Calculated properties

Within DFT-r2SCAN, Nb3AlC2 (P63/mmc) (+1% biaxial strain in the (0001) plane) is found to have a volume of 14 Å³/atom.
Cd4S3Se (P3m1) (at 4 GPa) was studied in DFT-PBE (remark: without LO-TO splitting), where its highest zone-center phonon equals 303 cm-1.
Within LAK, W$_{2}$MoO$_{9}$ (#65) is found to have a hole mass (harmonic mean over directions) of 1.852 m_e.
cubic perovskite strontium zirconate was studied in HSE06@PBE, where its calculated smallest direct gap equals 5.561 eV.
Within DFT-PBEsol, Na$_{2}$Ge$_{2}$Se$_{5}$ (#63) (-2.4% uniaxial deformation along [010]) is found to have a lattice constant a of 13.50 Å, a lattice constant b of 13.05 Å, a lattice constant c of 11.00 Å, a density of 4.016 g/cm³, a mean distance to the nearest neighbour of 2.488 Å and a shortest distance from Se to its first shell of neighbours of 2.303 Å. When Na2Ge2Se5 (Cmcm) is measured, a = 13.507, b = 13.363, c = 11.034 Å (diffraction, on the paper's own axes). When unstrained Na2Ge2Se5 (orthorhombic, first modification) is measured, the density is 4 g/cm³ (experimental density).
ZrTiVSi$_{3}$ (#38) was studied in PET-OMat-S (machine-learned potential), where its lowest optical phonon at the zone centre (negative if imaginary) equals 164.4 cm⁻¹.
SnSi$_{11}$ (#156) was studied in MACE-MPA-0 (machine-learned potential), where its lowest optical phonon at the zone centre (negative if imaginary) equals 50.08 cm⁻¹.
Within DFT-PBEsol, SrZnF$_{4}$ (#36) is found to have a formation energy of -3.1 eV/atom.
YRh$_{3}$C (#221) was studied in DFT-PBEsol (remark: without LO-TO splitting), where its highest zone-center phonon equals 373 cm-1.
Within DFT-r2SCAN, Ba2VNbO6 (P4/mmm) is found to have a magnetic moment of 0.2 μB/atom.
Within MACE-MPA-0 (machine-learned potential), SiO2 (P6222) (+1.5% biaxial strain in the (10-10) plane) is found to have an energy relative to the unstrained cell of 4.211 meV/atom and a mean in-plane stress, positive in tension of 3.208 GPa.
Within HSE06@PBE, cubic cesium lead fluoride (#221) (-1% uniaxial deformation along [111]) is found to have a calculated smallest direct gap of 3.247 eV.